DFT (r2SCAN) run on B2 RuGa in Pm-3m, neutral Ga vacancy, 32-atom cell finished: mean density of states in a window of roughly ±0.4 eV centred on EF = 0.884 states/eV per atom
hybrid DFT (HSE06) run on In3GaSe4, sheet finished: calculated VBM–CBM gap = 2.20 eV
DFT (r2SCAN) run on Ag2Ni3Sn2 in C2/m, (001) surface, 5.1 Å film finished: work function Φ = 4.39 eV
HSEsol run on β-indium(II) selenide, lead substitutional on indium, 6.25% Pb (remark: doubtful) finished: net μ_spin per cell = 0.500 Bohr magnetons, largest atomic spin magnetic moment = 0.059 Bohr magnetons
AM05 run on PtF₄ (platinum(IV) fluoride) in Fdd2, (110) face, 6.8 Å film finished: electron affinity (EA) = 8.05 eV
DFT (LDA) run on VSSe in P6₃mc, two-dimensional (2D) nanosheet, 3 layers finished: mean density of states in a window of roughly ±0.2 eV centred on EF = 0.806 states/eV per atom
PBEsol+SOC run on cubic GeTe in Fm-3m, (100) surface, 12.0 Å film finished: ionization potential = 4.20 eV
DFT-PBEsol run on bcc elemental antimony finished: cell volume per atom = 26.1 Å3/atom; vs expt.: Sb (R-3m): volume = 29.96 Å³/atom (4 K, diffraction)
HSE06@PBE run on MgZnO2 in P3m1 finished: calculated VBM–CBM gap = 3.47 eV; vs expt.: Mg0.5Zn0.5O (alloy): band gap = 4.5 eV (film, metastable solid solution)
PBE+D3(BJ) run on BiSbSe₂Te in R3m, two-dimensional (2D) nanosheet, 3 layers finished: cleavage energy = 0.47 J/m2
DFT-PBEsol run on NiPtAl₁₄ in Cmmm finished: ΔHf = -0.19 eV/atom
DFT (r2SCAN) run on AlGa₂As₃ in Cmc2₁, (010) face, 6.9 Å film finished: calculated min. direct gap = 1.718 eV
DFT-PBEsol run on wurtzite InP in P63mc finished: lattice parameter a = 4.142 Å, c-axis length = 6.799 Å, density = 4.792 g/cc, ⟨dNN⟩ = 2.539 Å, shortest interatomic distance d_min = 2.539 Å; vs expt.: InP (F-43m): density = 4.787 g/cm³ (300 K); InP (P63mc): a = 4.142, c = 6.801 Å (nanostructure, X-ray diffraction)
PBE+D3(BJ) run on ScCl₃ (scandium(III) chloride) in R3̄, two-dimensional (2D) nanosheet, 4 layers finished: ionization potential = 8.05 eV
DFT (LDA) run on ordered Cd₀.₂₅Mg₀.₂₅Zn₀.₅Te in Pm finished: ΔHf = -0.48 eV/atom
MACE-MPA-0 (machine-learned potential) run on MnSe (manganese(II) selenide) in Fm3̄m, (001) face, 7.7 Å film finished: surface formation energy = 0.24 J/m2
DFT-PBE run on ScGa₂Al₃N₆ in C2/m (remark: doubtful: it includes the strain energy of another functional's geometry) finished: E_mix (ref. ScAlN₂ and GaAlN₂, both R3̄m) = 1.675 meV atom⁻¹
PBEsol+D3(BJ)+U run on ordered Mg₀.₇₅Zn₀.₂₅O in Pm3̄m, aluminum substitutional on zinc, 1 in 4 finished: calculated largest energy gap near the Fermi level = 2.573 eV, calculated energy gap between occupied and unoccupied states = 0.000 eV
DFT-PBEsol run on CuPt-ordered InAlP2 in R3m, (11-20) surface, 8.0 Å film finished: electron affinity (EA) = 4.17 eV
DFT-PBEsol run on TaWO4 in Cmmm, Cl substituting for O (next to 1 Ta and 2 W), 25% Cl finished: lattice parameter a = 6.966 Å, lattice parameter b = 8.035 Å, c-axis length = 2.805 Å, average nearest-neighbor distance at the 3-coordinate dopant site = 2.476 Å, relative change in volume per atom = 15.23 %
DFT (r2SCAN) run on In (indium metal) in I4/mmm, gallium at a substitutional site, 12.5% Ga (remark: doubtful: the k-mesh, or the interpolation on it, may be too coarse) finished: mean density of states in a window of roughly ±0.4 eV centred on EF = 0.472 states/eV per atom
DFT-PBE run on YInSc₃AlN₆ in Cm (remark: doubtful: it includes the strain energy of another functional's geometry) finished: ΔHf = -1.30 eV/atom
RPBE run on NaAlGe in P4/nmm, (100) surface, 10.5 Å film (remark: doubtful: it includes the strain energy of another functional's geometry) finished: surface formation energy = 0.47 J/m2
DFT-PBE run on MnP-type palladium monosilicide, (100) face, 11.1 Å film finished: work function Φ = 4.84 eV